Simulation summary

compound, symmetry, system, theory, remark, result, measured
Cd2YPt, "Cmcm, orthorhombic", -, PBEsol, -, lowest optical phonon at the zone centre (negative if imaginary) 61.76 cm⁻¹, -
Ag2HgSnSTe3, "Cc, monoclinic", -, LDA, doubtful: it includes the strain energy of another functional's geometry, formation energy -0.10 eV per atom, -
Ti4CoIr8Al3, "P4/mmm, tetragonal", P = 8 GPa, HSE06, -, magnetic moment 0.17 μB per atom, -
Cr4TlGa, "P4/nmm, tetragonal", -, r2SCAN, "doubtful: the cells may be in different spin or electronic states, so their differences needn't come from the stated change", volume 14.5 Å³ per atom, -
WMo2Se6, "P-6m2, hexagonal", ε_biax = +1.5% in the (0001) plane, r2SCAN, -, electron effective mass 0.72 electron masses, -
Cs2PbClI3, "Immm, orthorhombic", -, LDA, -, calculated smallest direct gap 1.894 eV, -
InSb, -, -, LDA, -, bulk modulus 48 GPa, bulk modulus = 46.9 GPa
FeSnNi6, "P4/mmm, tetragonal", -, r2SCAN, -, density 9.310 g/cm³; mean distance to the nearest neighbour 2.500 Å; lattice constant a 3.620 Å; lattice constant c 14.34 Å; mean distance from the Fe site to its 12 nearest neighbours 2.501 Å, -
TiWS3Se, "R3m, rhombohedral", -, HSE06+D3(BJ), -, volume 17.8 Å³ per atom, -
Ba3Y4O9, "R3, rhombohedral", ε_biax = +2% in the (10-10) plane, HLE17, -, calculated band gap 4.76 eV, "unstrained Ba3Y4O9 (R3): band gap = 5.59 eV (powder, diffuse reflectance)"
Na2CuF4, P21/c, -, PBEsol+U, -, largest spin moment on one atom 0.787 μB, -
TiRhCoGa, "I-4m2, tetragonal", -, LDA, -, density of states within about 0.4 eV of the Fermi level 0.765 states/eV per atom; largest spin moment on one atom 0.636 μB, -
NiSi, "Pmmn, orthorhombic", -, LAK, -, density of states within about 0.4 eV of the Fermi level 0.257 states/eV per atom, -
Mg3Mn3Se2Te4, "P3m1, trigonal", -, PBEsol, -, volume 29.6 Å³ per atom, -
Fe2IrRh3Pt3, "Cm, monoclinic", -, PBEsol, not the ground state, density of states within about 0.2 eV of the Fermi level 1.217 states/eV per atom; spin polarisation near the Fermi level 5.37 %; largest spin moment on one atom 2.890 μB, -
K2BaIrO4, "I-4m2, tetragonal", ε_biax = +1% in the (001) plane, r2SCAN, -, volume 17.8 Å³ per atom, -